{"formula": "trigonal ReMo2NbS8", "sg": "P3m1, No. 156", "case": "-3% biaxial strain in the (0001) plane", "xc": "rev-vdW-DF2", "remark": "doubtful", "largest local spin magnetic moment μ_spin [μ_B]": 0.000}
{"formula": "AgCu3Mn2F12", "sg": "Cmmm", "xc": "r2SCAN", "largest local spin magnetic moment μ_spin [μ_B]": 4.370}
{"formula": "K2Ni2O3F2", "sg": "C2/m", "xc": "PBE+U", "largest local spin magnetic moment μ_spin [μ_B]": 2.030}
{"formula": "rhombohedral Cr2SbFeO6", "sg": "R3, No. 146", "xc": "PBE+U", "largest local spin magnetic moment μ_spin [μ_B]": 3.740}
{"formula": "rutile nickelous fluoride", "xc": "LDA", "largest local spin magnetic moment μ_spin [μ_B]": 1.485, "experimental value": "ordered moment 1.96 μB (rutile with small orthorhombic distortion below TN, single crystal, for Ni, 10 K, high-energy nonresonant magnetic x-ray diffraction)"}
{"formula": "LiNbO3-type iron titanium trioxide", "xc": "SCAN", "largest local spin magnetic moment μ_spin [μ_B]": 3.647, "experimental value": "FeTiO3 (R-3): ordered moment 4 μB (for Fe, approximate, neutron diffraction)"}
{"formula": "orthorhombic iron monosulfide", "sg": "Cmme, No. 67", "case": "on the lattice of FeSe", "xc": "LDA", "largest local spin magnetic moment μ_spin [μ_B]": 0.933, "experimental value": "unstrained FeS (hexagonal): ordered moment 4 μB (for Fe, neutron diffraction)"}
{"formula": "FeSi", "sg": "F-43m", "xc": "HSE06", "largest local spin magnetic moment μ_spin [μ_B]": 2.705}
{"formula": "rhombohedral FeBi2ScO6", "sg": "R3, No. 146", "xc": "PBE", "largest local spin magnetic moment μ_spin [μ_B]": 3.880}
{"formula": "tetragonal InNi2LiF8", "sg": "I422, No. 97", "xc": "mBJ", "largest local spin magnetic moment μ_spin [μ_B]": 1.880}
{"formula": "La4FeZnO8", "sg": "P1", "xc": "r2SCAN", "largest local spin magnetic moment μ_spin [μ_B]": 3.570}
{"formula": "cubic GdRb3F6", "sg": "Fm-3m, No. 225", "xc": "PBE+U", "largest local spin magnetic moment μ_spin [μ_B]": 6.830}
{"formula": "rhombohedral Mn3MgLi2O8", "sg": "R-3m, No. 166", "xc": "LDA", "largest local spin magnetic moment μ_spin [μ_B]": 2.615, "experimental value": "Mn3MgLi2O8 (cation-ordered cubic spinel, P4332): ordered moment 3 μB (powder, for Mn, 1.8 K, SQUID magnetisation isotherm up to 7 T)"}
{"formula": "K2Mn2O3F2", "sg": "C2/m", "xc": "PBE+U", "largest local spin magnetic moment μ_spin [μ_B]": 3.980}
{"formula": "Mn3Co6Ga2Ge", "sg": "P-3m1", "case": "-3% uniaxial strain along [11-20]", "xc": "PBE", "largest local spin magnetic moment μ_spin [μ_B]": 2.832, "ΔE vs. the undeformed cell [meV atom⁻¹]": 8.310, "uniaxial stress σ (positive in tension) [GPa]": -7.438}
{"formula": "cubic Ir4CuCoO8", "sg": "F-43m, No. 216", "xc": "RPBE", "largest local spin magnetic moment μ_spin [μ_B]": 2.398}